{"formula": "ordered CdSe0.25Te0.75", "sg": "Pmm2", "case": "under biaxial strain of -3% in the (100) plane", "xc": "PET-OMat-S+D3(BJ) (machine-learned potential)", "strain energy [meV/atom]": 11.48, "avg. in-plane stress (+ = tension) [GPa]": -1.845}
{"formula": "Al2Zr4CN", "sg": "P-3m1", "xc": "rev-vdW-DF2", "theoretical VBM–CBM gap [eV]": 0.00}
{"formula": "WO2Br2", "sg": "Pmma", "xc": "PW91", "theoretical VBM–CBM gap [eV]": 0.64}
{"formula": "WZr4HfN6", "sg": "Pm", "xc": "DFT (r2SCAN)", "remark": "doubtful: it includes the strain energy of another functional's geometry", "heat of formation [eV/atom]": -1.64}
{"formula": "MnHgTe2", "sg": "P-3m1", "case": "in the CdMnTe2 lattice", "xc": "DFT-LDA", "net magnetization [Bohr magnetons per atom]": 0.97}
{"formula": "Ta5Hf2C7", "sg": "I4/mmm", "case": "under uniaxial strain of +3% in the [110] direction, other dimensions fixed", "xc": "DFT (PBE)", "density of states within about 0.4 eV of the Fermi energy [states/eV per atom]": 0.299, "strain energy [meV/atom]": 19.07, "uniaxial tensile stress (negative in compression) [GPa]": 16.67}
{"formula": "Sn3La2Li2Se10", "sg": "I4/mmm", "case": "at p = 4 GPa", "xc": "DFT (PBEsol)", "theoretical VBM–CBM gap [eV]": 0.00}
{"formula": "PtNbTe4", "sg": "P2/m", "case": "at p = 1.5 GPa", "xc": "PBE+D3(BJ)", "cell volume per atom [Å³/atom]": 25.0}
{"formula": "Al3Ag2", "sg": "P-3m1", "case": "-3% uniaxial deformation along [0001]", "xc": "DFT (PBE)", "theoretical VBM–CBM gap [eV]": 0.00}
{"formula": "MoWS2Se2", "case": "two-dimensional (2D) nanosheet, biaxial strain ε∥ = +0.8%", "xc": "r2SCAN+rVV10", "strain energy [meV/atom]": 2.013, "mean normal membrane stress (tension positive) [N/m]": 1.308}
{"formula": "SnSbBr", "sg": "P3m1", "case": "on the lattice of SnAsBr", "xc": "DFT (r2SCAN)", "density of states within about 0.2 eV of the Fermi energy [states/eV per atom]": 0.434, "mean Fermi speed [10⁵ m/s]": 6.099}
{"formula": "NiCoSi4", "sg": "R-3m", "case": "+3% uniaxial deformation along [0001]", "xc": "DFT (PBE)", "unit cell dimension a [Å]": 3.778, "c lattice constant [Å]": 19.23, "D_calc [g/cm³]": 4.819, "average nearest-neighbor distance [Å]": 2.330, "smallest first-neighbour distance of nickel [Å]": 2.348, "longest Ni bond length in the first coordination shell [Å]": 2.415}
{"formula": "rhombohedral AlLaO3", "case": "under biaxial strain of +2% in the (11-20) plane", "xc": "HSE06@PBE", "theoretical minimum vertical band gap [eV]": 5.254, "experimental value": "unstrained AlLaO3 (perovskite, R-3c): band gap 5.6 eV"}
{"formula": "altaite (PbTe)", "case": "under biaxial strain of +1.6% in the (111) plane", "xc": "DFT-LDA", "cell volume per atom [Å³/atom]": 33.1, "experimental value": "unstrained PbTe (Fm-3m): volume 33.90 Å³/atom (diffraction)"}
{"formula": "BaSnZr2O6", "sg": "I-42m", "xc": "MACE-MPA-0 (machine-learned potential)", "wavenumber of the lowest-lying optical phonon at the Brillouin zone centre (negative if imaginary) [cm-1]": -103.4}
{"formula": "Zn3HgCdTe5", "sg": "Cm", "case": "under uniaxial strain of +3% in the [001] direction, other dimensions fixed", "xc": "HSE06@PBE", "theoretical minimum vertical band gap [eV]": 1.274}
{"formula": "TiSi2O6", "sg": "C222", "case": "under biaxial strain of +1% in the (001) plane", "xc": "PW91", "strain energy [meV/atom]": 0.921, "avg. in-plane stress (+ = tension) [GPa]": 1.107}
{"formula": "Ga4IrPd3La2", "sg": "P4mm", "xc": "WC", "density of states within about 0.2 eV of the Fermi energy [states/eV per atom]": 0.837}
{"formula": "NbTaLi2O6", "sg": "R-3", "case": "under biaxial strain of -4.5% in the (0001) plane", "xc": "DFT (PBEsol)", "unit cell dimension a [Å]": 4.934, "c lattice constant [Å]": 14.19, "D_calc [g/cm³]": 6.391, "average nearest-neighbor distance [Å]": 1.912, "smallest first-neighbour distance of lithium [Å]": 1.898, "longest Li bond length in the first coordination shell [Å]": 1.898}
{"formula": "ordered Si0.5Ge0.5", "sg": "I-4m2", "xc": "DFT (PBEsol)", "heat of formation [eV/atom]": 0.22}
{"formula": "AlGaCu2O4", "sg": "C2/m", "case": "under biaxial strain of -0.5% in the (001) plane", "xc": "DFT (PBE)", "strain energy [meV/atom]": 0.909}
{"formula": "cubic CsMnF3", "sg": "Pm-3m", "xc": "SCAN", "net magnetization [Bohr magnetons per atom]": 0.00}
{"formula": "ordered Ge1.5Si1.5N4", "sg": "P-6", "case": "under biaxial strain of +0.75% in the (0001) plane", "xc": "DFT (PBE)", "unit cell dimension a [Å]": 7.945, "c lattice constant [Å]": 3.006, "D_calc [g/cm³]": 4.186, "average nearest-neighbor distance [Å]": 1.781, "smallest first-neighbour distance of nitrogen [Å]": 1.751, "longest N bond length in the first coordination shell [Å]": 1.879}
{"formula": "Al2Ga2SbPAs2", "sg": "C2", "xc": "TPSS", "theoretical VBM–CBM gap [eV]": 0.84}
{"formula": "InGa2N3", "sg": "P63mc", "xc": "DFT-LDA", "cell volume per atom [Å³/atom]": 12.5}
{"formula": "In6P5As", "sg": "Pm", "case": "under biaxial strain of +2% in the (001) plane", "xc": "GFN1-xTB (tight binding)", "cell volume per atom [Å³/atom]": 27.5}
{"formula": "ScSbSeTe2", "case": "sheet, +2% biaxial strain in its plane", "xc": "DFT (r2SCAN)", "theoretical minimum vertical band gap [eV]": 1.316}
{"formula": "rorisite (CaFCl)", "sg": "P4/nmm", "xc": "HSE06@PBE", "theoretical minimum vertical band gap [eV]": 7.398}
{"formula": "MoSSe", "case": "two-dimensional (2D) nanosheet, biaxial strain ε∥ = +1%", "xc": "GFN1-xTB (tight binding)", "remark": "without LO-TO splitting", "highest phonon wavenumber at q = 0 (without LO–TO splitting) [cm-1]": 372}
{"formula": "perovskite NiKF3", "sg": "Pm-3m", "xc": "RPBE", "remark": "doubtful", "wavenumber of the lowest-lying optical phonon at the Brillouin zone centre (negative if imaginary) [cm-1]": 135.8}
{"formula": "PdPt3Ge2Si2", "sg": "Pm", "xc": "DFT-LDA", "density of states within about 0.2 eV of the Fermi energy [states/eV per atom]": 0.252}
{"formula": "ordered OsGe0.25Si0.75", "sg": "R3", "xc": "DFT (PBE)", "heat of formation [eV/atom]": -0.23}